| crystal | symmetry | system | functional | average volume per atom [Å3/atom] | experiment |
|---|---|---|---|---|---|
| tetragonal Zn2STe | P-4m2 | -1% isotropic strain within the (001) plane | DFT-PBE | 24.4 | - |
| fcc Ag | - | - | PBE+rVV10L | 17.4 | volume 16.87 Å³/atom (diffraction) |
| tetragonal Ba2ZrSi2O8 | P4bm | +1.5% isotropic strain within the (001) plane | DFT-PBE | 16.0 | - |
| NaCl-type RbI | - | - | PET-OMat-S (machine-learned potential) | 52.6 | volume 49.21 Å³/atom (diffraction) |